We ran r2SCAN on Fe₃CdAlB₃ in No. 59 and found that its calculated bandgap is 0.00 eV. We ran PBEsol on defect chalcopyrite CdAl₂S₄ and found that its heat of formation is -0.97 eV atom⁻¹. When Ca2MgSi2O7 in P-421m is calculated with r2SCAN, the heat of formation is -3.22 eV atom⁻¹. When Ca2MgSi2O7 (P-421m) is measured, the formation enthalpy is -3865.6 kJ/mol (akermanite, 298 K, calorimetry). We ran r2SCAN on CaGa₂O₄ in No. 11 and found that its atomic volume is 11.8 Å^3/atom. In experiments on CaGa2O4 (P21/c), the volume is 13.29 Å³/atom (diffraction). We ran RPBE on the (101̄2) facet of LaPdP in No. 194 and found that its E_ads(H) from RPBE is -0.50 eV, its E_ads(Cl) from RPBE is -2.24 eV and its RPBE adsorption energy difference E_ads(H) − E_ads(Cl) is 1.74 eV. When EuCuP in No. 194 is calculated with r2SCAN, the atomic volume is 19.4 Å^3/atom. When BaPdZn in No. 129 is calculated with r2SCAN, the density is 6.49 g/cm^3, the cohesion energy is 3.01 eV atom⁻¹ and the electronic DOS g(EF) is 0.452 per eV per atom. When LiBiCr₂O₈ in No. 5 is calculated with HSE06, the calculated bandgap is 3.02 eV.